Calculated properties

[optB86b-vdW] alpha-AgGaO₂: V/N = 12 Å³ per atom [measured: AgGaO2 (Pna21): volume 13.59 Å³/atom (293 K, diffraction)]
[DFT-r2SCAN] potassium tin sulfide K₂Sn₂S₅ (space group No. 15): V/N = 27 Å³ per atom
[r2SCANh] pyrite FeS2 (space group Pa-3): V/N = 13 Å³ per atom [measured: volume 13.24 Å³/atom (diffraction)]
[DFT-HSE06] calcium manganese oxide CaMn₂O₄ (space group No. 57): V/N = 11 Å³ per atom [measured: volume 10.84 Å³/atom (280 K, diffraction)]
[vdW-DF-cx] α-Sc: V/N = 24 Å³ per atom [measured: volume 24.97 Å³/atom (diffraction)]
[r2SCAN+D4] gallium antimonide GaSb: V/N = 28 Å³ per atom
[PBE+D3] fluorite EuF₂: V/N = 17 Å³ per atom [measured: volume 16.23 Å³/atom (diffraction)]
[PBE+D3] rhombohedral S (space group R-3): V/N = 22 Å³ per atom [measured: volume 24.10 Å³/atom (diffraction)]
[LAK] lithium palladium boride Li₂Pd₃B (space group No. 212): V/N = 14 Å³ per atom [measured: volume 12.83 Å³/atom (diffraction)]
[rVV10] gamma′-Fe₄N: V/N = 11 Å³ per atom [measured: Fe4N (P-43m): volume 10.89 Å³/atom (diffraction)]
[DFT-r2SCAN] calcium iron antimonide CaFe₄Sb₁₂ (space group No. 204): V/N = 23 Å³ per atom
[B3LYP] BaSm2ZnO5 (space group Pnma): V/N = 15 Å³ per atom [measured: volume 14.64 Å³/atom (diffraction)]
[r2SCAN+rVV10] gallium nitride GaN: V/N = 11 Å³ per atom [measured: volume 11.52 Å³/atom (diffraction)]
[HSEsol] barium magnesium fluoride BaMgF₄ (space group No. 36): V/N = 14 Å³ per atom [measured: volume 14.43 Å³/atom (10 K, diffraction)]
[AM05] A15 Mo3Si (space group Pm-3n): V/N = 14 Å³ per atom [measured: volume 14.61 Å³/atom (diffraction)]
[BEEF-vdW] Heusler Ru₂HfSn (space group No. 225): V/N = 17 Å³ per atom
[revTPSS] barium gallium selenide Ba₂GaSe₄ (space group No. 14): V/N = 31 Å³ per atom
[r2SCANh] MgCu2-type LaAl₂: V/N = 22 Å³ per atom
[vdW-DF-cx] thallium bismuth telluride TlBiTe₂ (space group No. 166): V/N = 34 Å³ per atom
[RPBE] Na2Ti6O13 (space group C2/m): V/N = 13 Å³ per atom [measured: volume 12.20 Å³/atom (diffraction)]
[r2SCAN+D3] full-Heusler Ni2HfSn (space group Fm-3m): V/N = 15 Å³ per atom [measured: volume 15.19 Å³/atom (diffraction)]
[PET-OMATPES (a learned potential that was trained on r2SCAN), at its own relaxed structure and not DFT's] antifluorite Li2Se (space group Fm-3m): V/N = 18 Å³ per atom [measured: volume 18.05 Å³/atom (diffraction)]
[DFT (LDA)] η-AuSn₄ (space group No. 68): V/N = 24 Å³ per atom [measured: AuSn4 (Aea2): volume 24.84 Å³/atom (diffraction)]
[BEEF-vdW] AlB2-type TbB₂: V/N = 12 Å³ per atom [measured: volume 12.20 Å³/atom (diffraction)]
[r2SCAN+D4] SrGeO3 (space group Pm-3m): V/N = 11 Å³ per atom [measured: SrGeO3 (C2/c): volume 15.91 Å³/atom (293 K, diffraction)]
[PBE+D3] orthorhombic SrPbO3 (space group Pnma): V/N = 15 Å³ per atom [measured: volume 14.54 Å³/atom (diffraction)]
[MACE-MPA-0 (a learned potential that was trained on PBE), at its own relaxed structure and not DFT's] holmium boride HoB₂ (space group No. 191): V/N = 12 Å³ per atom [measured: volume 11.85 Å³/atom (diffraction)]
[r2SCAN+U] BiMnO3 (space group C2/c): V/N = 12 Å³ per atom
[DFT-r2SCAN] Ni2MnIn (space group Fm-3m): V/N = 14 Å³ per atom [measured: volume 14.01 Å³/atom (diffraction)]
[revPBE+D3] CaTaO₂N (space group No. 26): V/N = 12 Å³ per atom
[PBE0] Bi2I4O13 (space group P212121): V/N = 16 Å³ per atom [measured: volume 15.62 Å³/atom (163 K, diffraction)]
[rev-vdW-DF2] BiO(IO₃) (space group No. 29): V/N = 15 Å³ per atom [measured: volume 14.96 Å³/atom (296 K, diffraction)]